GGA-PBEsol predicts that Ca₂PtInGaAs₃ [P3m1] has a phonon-limited resistivity at 300 K along the best direction of 127.54 μΩ cm, a ratio of the highest to the lowest resistivity by direction of 7.56, a phonon-limited resistivity at 77 K by Ziman's formula of 40.84 μΩ cm, a rise of the phonon-limited resistivity with temperature at 300 K of 0.341 % per K, a Drude lifetime of the electrons at 300 K of 4.1 fs and a plasma energy in PBEsol of 2.59 eV.
r2SCAN+U predicts that Ca2CrNbO6 [P21/c] has a mean linear thermal expansion at 300 K in the full quasi-harmonic approximation by r2SCAN+U of 8.3 10⁻⁶/K and a share of the positive part of the expansion at 300 K that modes with a negative Grüneisen parameter cancel, by r2SCAN+U of 0.00 %.
HSE06 hybrid DFT gives Li₂TiS₃ [R3̄] a volume of 16.2 Å³ per atom.
r2SCAN meta-GGA gives the (20-21) surface of TiNi3 [P63/mmc] (no spin) a surface energy of 2.64 J/m².
r2SCAN meta-GGA gives Zr₃C₂Cl₂ [R3̄m] a width of the hyperbolic range of photon energy of 0.94 eV, a chroma C* of 11, a lightness L* of 61, a redness a* of 7, a yellowness b* of 9 and a least plasma energy over polarisations of 0.35 eV.
r2SCAN+U predicts that Cu₂MnSnO₄ [P2/m] has a volume of 13.0 Å³ per atom.
r2SCAN+rVV10 gives Cs₂HgSbCl₆ [Fm3̄m] a volume of 32.1 Å³ per atom.
r2SCAN meta-GGA predicts that MnSn₂ [I4/mcm] has a formation energy of 0.01 eV per atom. Measurements on MnSn2 (I4/mcm) find a formation enthalpy of -0.0947 eV/atom (tetragonal, 298 K).
r2SCAN+U gives Ba₃NiO₄ [R3̄] a largest atomic moment of 1.47 μB, a magnetisation of 0.00 T and a lead of parallel spins over the best other order of -1 meV per magnetic atom.
r2SCAN's bands fitted to HSE06's (with spin-orbit coupling) predicts that titanite-type CaGe₂O₅ [C2/c] has a band gap of the bands used, in HSE06 with spin-orbit coupling, negative for an overlap of 4.73 eV.
r2SCAN meta-GGA gives La6Cu7ScO14 [R-3] a formation energy of -2.49 eV per atom.
Boltzmann equation in r2SCAN gives La₄O₄S₃ [Amm2] a share of the lattice thermal conductivity that is tunnelling between modes at 300 K by the Boltzmann equation in r2SCAN of 3.51 %, a ratio of the best direction's lattice thermal conductivity to the worst's at 300 K by the Boltzmann equation in r2SCAN of 2.16, a lattice thermal conductivity in its worst direction at 300 K by the Boltzmann equation in r2SCAN of 3.58 W/(m K), a mean width of the phonons, as a share of their frequency, at 300 K by the Boltzmann equation in r2SCAN of 1.77 % and a mean lattice thermal conductivity in r2SCAN at 300 K of 5.9 W/(m K).
r2SCAN meta-GGA predicts that Hf₅Si₃B [P6₃/mcm] has a shear modulus of 112 GPa and a Young's modulus of 270 GPa.
r2SCAN meta-GGA predicts that TmTa5B12 [Pmmm] has a volume of 9.4 Å³ per atom.
HSE06 hybrid DFT predicts that Pb2FeRuO6 [R3] has a calculated band gap of 1.77 eV.
r2SCAN meta-GGA gives TiMn₂ [P6₃/mmc] a shear modulus of 93 GPa and a Young's modulus of 206 GPa. Measurements on TiMn2 (P63/mmc) find a Young's modulus of 217 GPa (micro-indentation at room temperature).
r2SCAN+U predicts that TiW₁₈O₃₈ [C2/m] has a density of 9.99 g/cm³ and a states at Fermi level of 0.03 per eV per atom.
r2SCAN+D4 predicts that dehydroxylated pyrophyllite (Al₂Si₄O₁₁) has a bulk modulus of 56 GPa.
r2SCAN meta-GGA gives NaLiSi₁₂C₁₂ [P3m1] a formation energy of -0.23 eV per atom.
HSE06+D3 gives PdSn₂S₆ [P3̄1m] a calculated band gap of 1.50 eV.
AMSET without the carriers' screening of phonons (r2SCAN's bands fitted to HSE06's, with spin-orbit coupling) gives Cu4TiSe4 [P-43m] (temperature: 300, bands: hse06, carriers: electrons, doping: 19) a mobility of electrons at 300 K by AMSET of 17 cm²/(V s), a mobility of electrons at 300 K by AMSET along the second-best axis of 17 cm²/(V s), a share of polar phonons in the pure crystal's scattering of electrons at 300 K of 71 %, a rate at which polar phonons scatter electrons in the pure crystal at 300 K of 25.9 per ps, a mobility with 10¹⁹ electrons per cm³ at 300 K by AMSET of 9 cm²/(V s) and a conductivity with 10¹⁹ electrons per cm³ at 300 K by AMSET of 15 S/cm.
r2SCAN meta-GGA gives the (122) Zn₃FeSe₄ surface [Pmm2] a surface energy of 0.42 J/m².
r2SCAN meta-GGA predicts that rhombohedral LaNiO₃ has a volume of 11.3 Å³ per atom. Experimentally, it has a volume of 11.25 Å³/atom (diffraction).
HSE06 hybrid DFT predicts that CsGaSCl₂ [Pnma] has a formation energy of -1.52 eV per atom.
r2SCAN+rVV10 predicts that Na4In3AlTe8 [P-42m] has a formation energy of -0.75 eV per atom.
r2SCAN meta-GGA gives GaAl(H₂S)BrCl₅·H₂O [P1] a density of 2.08 g/cm³, an energy above competing phases of -26 meV/atom and a cohesive energy of 3.26 eV/atom.
r2SCAN+rVV10 predicts that the (01-11) surface of In2Sn [P-3m1] (remark: perhaps lowered by a distortion) has a surface energy of 0.44 J/m².
r2SCAN meta-GGA predicts that MgHf₂N₃ [Immm] has a density of 10.44 g/cm³, an energy above competing phases of 18 meV/atom, a cohesive energy of 6.56 eV/atom and a states at Fermi level of 0.18 per eV per atom.
Boltzmann equation in r2SCAN+U predicts that Sr₃WO₆ [P4₃] (temperature: 300) has a mean width of the phonons, as a share of their frequency, in r2SCAN+U at 300 K of 4.3 % and a share of the lattice thermal conductivity that is tunnelling between modes in r2SCAN+U at 300 K of 47 %.
Boltzmann equation in PET-MAD, on a structure that the potential relaxed and DFT didn't gives Al₂SnSe [I4̄2d] (temperature: 300) a share of the lattice thermal conductivity that is tunnelling between modes at 300 K by the Boltzmann equation in a learned potential of 1.24 %, a share of the heat-carrying phonons' scattering that is by four-phonon collisions at 300 K by the Boltzmann equation in a learned potential of 13.4 %, a free path beyond which half of the heat is carried at 300 K by the Boltzmann equation in a learned potential of 179.0 nm, a lattice thermal conductivity along a at 300 K by the Boltzmann equation in a learned potential of 8.95 W/(m K), a lattice thermal conductivity along b at 300 K by the Boltzmann equation in a learned potential of 8.95 W/(m K) and a lattice thermal conductivity along c at 300 K by the Boltzmann equation in a learned potential of 7.69 W/(m K).
r2SCAN meta-GGA predicts that ThTiO₄ [I4₁/a] has a volume of 13.1 Å³ per atom.
HSE06 hybrid DFT gives K₆(O₂)Br₄ [R3̄c] a calculated band gap of 2.39 eV.